Within PBE, AlInO6ScY in R3 (-1.5% uniaxial strain along [1-100]) is found to have a cell volume per atom of 12.0 Å³/atom. Pt2Mo-type Ni2V in Immm (at 4.5 GPa) was studied in PBEsol, where its density of states N(E) averaged over approximately E_F ± 0.2 eV equals 0.871 states/eV per atom and its average v_F equals 3.416 10⁵ m/s. Within PBE, BiNiO3 in R3c (spins ferromagnetic) (remark: doubtful) is found to have a net magnetic moment μ of 0.10 μB per atom. Within PBEsol, Al3In2NP4 in Cm (+1% biaxial strain in the (010) plane) is found to have an a-axis lattice constant of 13.03 Å, a lattice parameter b of 3.764 Å, a c lattice constant of 9.550 Å, a mass per unit volume of 3.704 g/cm³, a nearest-neighbor distance averaged over all atoms of 2.270 Å and a minimum distance from N to its nearest neighbors of 2.060 Å. Sc3FeC4 in Immm was studied in PBE, where its cell volume per atom equals 11.1 Å³/atom. When Sc3FeC4 (Immm) is measured, the volume is 11.16 Å³/atom (293 K, diffraction). O3PbTi in R3m was studied in PBE0, where its calculated electronic band gap equals 4.03 eV. Within LDA, HfPtS4 in P2/m (+3% uniaxial strain along [100]) is found to have a calculated electronic band gap of 0.59 eV. tetragonal HfO2 (at 2.5 GPa) was studied in HSE06@PBE, where its calculated direct gap E_g,dir equals 6.553 eV. Experimentally, HfO2 (monoclinic, P21/c) at ambient pressure has a smallest direct gap of 5.61 eV (powder, 300 K, diffuse reflectance). Within rev-vdW-DF2, CrTaS2Se2 in P3m1 (+0.75% biaxial strain in the (0001) plane) is found to have an a-axis lattice constant of 3.289 Å, a c lattice constant of 12.31 Å, a mass per unit volume of 6.550 g/cm³, a nearest-neighbor distance averaged over all atoms of 2.442 Å, a minimum distance from Cr to its nearest neighbors of 2.343 Å and a first-shell Cr bond distance (max.) of 2.465 Å. ThZn2 in P6/mmm was studied in PET-MAD-S 1.6 (machine-learned potential), where its lowest Γ-point phonon frequency excluding acoustic modes (imaginary reported as negative) equals 98.12 cm⁻¹. NaLiTaNbS6 in R3 was studied in PBEsol (remark: doubtful), where its conduction-band effective mass equals 0.71 m₀. Within PBEsol, Ca2In2O5 in Pmm2 is found to have an E_f of -2.12 eV/atom. Within PET-OMAD-S (machine-learned potential), AlN6Sc2Y3 in P3m1 is found to have an elastic modulus C44 of 124.0 GPa. Within PBE, alpha-P2Zn3 in P42/nmc (-3% uniaxial strain along [110], other dimensions held) (remark: doubtful: the gap is so narrow that the bands may be inverted) is found to have a conduction-band effective mass of 0.19 m₀. Within PET-OMAD-S (machine-learned potential), BiO2Y2 in I4/mmm (+0.75% biaxial strain in the (001) plane) (remark: without LO-TO splitting) is found to have a top zone-centre optical mode of 520 cm⁻¹. Within PBEsol, ordered Cd0.2Zn0.8S in R3m is found to have a calculated direct gap E_g,dir of 1.534 eV. Measurements on Cd0.2Zn0.8S (alloy, F-43m) find a band gap of 3.25 eV (film, 190 nm, optical absorption). Within PBEsol, ordered Si0.5Sn0.5 in P-3m1 is found to have a K_0 of 56 GPa. Within r2SCAN, a 2D slab of OSn (+3% uniaxial strain along a shortest lattice vector) is found to have an E_vac − E_VBM of 5.72 eV. AuCu2PdSn2 in I4mm was studied in LAK, where its E_f equals -0.06 eV/atom. Within PBE, Nb2Si in Fm-3m is found to have a cell volume per atom of 18.5 Å³/atom. Within PBE+D3(BJ), ordered Zn0.5Hg0.5Se0.5Te0.5 in R3m (remark: without LO-TO splitting) is found to have a top zone-centre optical mode of 199 cm⁻¹. Al9Pt2 in P21/c (+0.75% biaxial strain in the (001) plane) was studied in PET-OMat-S (machine-learned potential), where its E(ε) − E(0) equals 1.180 meV/atom and its direction-averaged in-plane stress σ_ip (positive for tension) equals 1.492 GPa. Within PBE+D3(BJ), BiSbTe3 in Cm (Cm order with 48% unlike pairs) is found to have an energy measured from that of the Cm ordering with an unlike-pair fraction of 41% of 1.211 meV/atom. Within LDA, chalcopyrite MgP2Si (+3% biaxial strain in the (001) plane) is found to have a hole effective mass (harmonic mean over directions) of 0.317 m₀. Within PBEsol, AgKO4Y2 in C2/m (-2.4% biaxial strain in the (010) plane, other dimensions held) is found to have a nearest-neighbor distance averaged over all atoms of 2.311 Å, a minimum distance from Ag to its nearest neighbors of 2.567 Å and a first-shell Ag bond distance (max.) of 2.613 Å. C2GeLu6Zn in P4/mmm was studied in PBEsol, where its density of states N(E) averaged over approximately E_F ± 0.2 eV equals 0.404 states/eV per atom. ordered YSc0.5Al0.5N2 in R3m (+3% shear strain between [1-100] and [11-20]) was studied in PBEsol, where its E(ε) − E(0) equals 3.561 meV/atom and its shear stress σ_s equals 3.170 GPa. Within PBE+U, CoF6TlZn in P-31c is found to have an E_f of -2.24 eV/atom. rock-salt CrN in Fm-3m was studied in PBE (remark: not the ground state), where its net magnetic moment μ equals 1.37 μB per atom. Within rigid-ion Morse (force field), ordered Mg0.4Zn0.6O in Imm2 (-2.25% biaxial strain in the (001) plane, other dimensions held) is found to have an E(ε) − E(0) of 11.40 meV/atom and a direction-averaged in-plane stress σ_ip (positive for tension) of -7.236 GPa. MoNbSe8W2 in Pmm2 was studied in rev-vdW-DF2, where its a-axis lattice constant equals 3.342 Å, its lattice parameter b equals 12.93 Å, its c lattice constant equals 5.788 Å, its mass per unit volume equals 7.892 g/cm³, its nearest-neighbor distance averaged over all atoms equals 2.550 Å and its minimum distance from Se to its nearest neighbors equals 2.541 Å. Within HSE06@PBE, Al2LaLuO6 in P4/mmm (at 2.5 GPa) is found to have a calculated electronic band gap of 4.96 eV.